Computed values

| Compound | Symmetry | Case | Functional | Remark | Result | lab value |
|---|---|---|---|---|---|---|
| strontium lead titanium oxide (SrPbTi<sub>2</sub>O<sub>6</sub>) | P4mm, no. 99 | - | PBE | - | bulk modulus K 73 GPa | - |
| beta-BiI | C2/m, no. 12 | - | r2SCAN+D3(BJ) | - | volume per atom 40.9 A^3/atom | volume 39.78 Å³/atom (diffraction) |
| Ir-Co compound IrCo<sub>2</sub> | P-3m1, no. 164 | -2.4% uniaxial strain along [0001] | PBE | not the ground state | D(E) averaged from about 0.2 eV below to about 0.2 eV above E<sub>F</sub> 1.299 states/eV per atom; mean Fermi velocity ⟨v<sub>F</sub>⟩ 3.301 10⁵ m/s; spin polarization ratio near the Fermi energy -16.11 %; max. atomic spin moment m<sub>s</sub> 1.614 μ_B | - |
| HfGeSiN<sub>4</sub> | Cm, no. 8 | -2.4% biaxial strain in the (001) plane | PBE | - | energy difference ΔE with respect to the unstrained lattice 17.25 meV atom⁻¹; mean in-plane stress σ<sub>∥</sub> (positive = tensile) -10.41 GPa | - |